Compound & Theory & Mean atomic volume [A^3/atom] & experiment \\
\hline
cubic GeTe & SCAN & 25.9 & volume = 27.16 Å³/atom (diffraction) \\